According to DFT (r2SCAN), Ti3NbSi2Ge2 (Pmm2) (+1.6% isotropic strain within the (001) plane) has a largest Si–ligand distance in the first coordination shell of 2.985 angstrom and a strain along the (001) plane normal of -1.230 %.
At the DFT (r2SCAN) level, Pt4GeSi3 (Cmc21) shows a largest Pt–ligand distance in the first coordination shell of 3.032 angstrom.
When PtSe2 (P-3m1) is measured, the volume is 20.18 Å³/atom (diffraction). According to vdW-DF-cx, 1T-PtSe2 has a volume of 20.8 Å³ per atom.
At the rev-vdW-DF2 level, PbSnSSe (P3m1) (cell parameters taken from ZnPbSSe) shows a N(E) within ~0.2 eV of E_F of 0.209 states/eV per atom and a ⟨v_F⟩ of 3.641 10⁵ m/s.
According to LAK, Sn2Ge3C3 (P3m1) has a formation enthalpy of 0.72 eV/atom.
At the MACE-MPA-0 (machine-learned potential) level, ordered PbHf0.5Ti0.5O3 (P4mm) (remark: without LO-TO splitting) shows a highest phonon wavenumber at q = 0 (without LO–TO splitting) of 720 cm^-1.
At the DFT-PBE level, Co3Ru5MoNb3 (Pmm2) shows a largest Nb–ligand distance in the first coordination shell of 2.924 angstrom.
At the DFT-PBE level, Ti2PbBaO6 (I4mm) (+2% isotropic strain within the (110) plane) shows a volume of 14.4 Å³ per atom.
At the SevenNet-0 (machine-learned potential) level, CrMo5W2N8 (Pm) shows a lowest ω_opt(Γ) (< 0 if imaginary) of 27.57 cm^-1.
According to DFT-PBE, PbMoCSn (P3m1) has a N(E) within ~0.2 eV of E_F of 0.677 states/eV per atom and a ⟨v_F⟩ of 4.452 10⁵ m/s.
Experimentally, Ti5C2N3 (alloy, Fm-3m) has a Poisson's ratio of 0.212 (298 K, sound velocity). At the PET-MAD-S 1.6 (machine-learned potential) level, Ti5C2N3 (R-3m) shows a second-order elastic constant C44 of 192.0 GPa, a Poisson's ratio (Voigt–Reuss–Hill average) of 0.230, a longitudinal wave velocity of the polycrystalline aggregate of 9.714 km/s, a polycrystalline shear wave velocity of 5.756 km/s and a Debye temperature from elastic wave velocities of 886.4 K.
At the AM05 level, Ru3Sb (Pmmn) shows a N(E) within ~0.2 eV of E_F of 0.984 states/eV per atom.
At the DFT-PBEsol level, an ultrathin sheet of NbBiS2Se2 (in-plane ε_xx = ε_yy = +1.5%) shows a mean nearest-neighbour (NN) spacing of 2.521 angstrom, an out-of-plane distance between the outermost atoms of 3.094 angstrom, a min. Se–1NN distance of 2.692 angstrom and a largest Se–ligand distance in the first coordination shell of 2.841 angstrom.
According to MACE-MPA-0 (machine-learned potential), κ-AlFe3C (Pm-3m) has a Hill shear modulus of 118.3 GPa, a VRH Young's modulus of 300.0 GPa, a second-order elastic constant C11 of 400.7 GPa, a second-order elastic constant C12 of 122.3 GPa, a second-order elastic constant C44 of 106.2 GPa and a Poisson's ratio (Voigt–Reuss–Hill average) of 0.268.
According to DFT-PBEsol, CuRh3 (Pmmm) has a B_0 of 266 GPa.
At the GFN1-xTB (tight binding) level, ordered GaP0.625As0.375 (Pm) shows a Hill shear modulus of 35.12 GPa and a VRH Young's modulus of 89.19 GPa.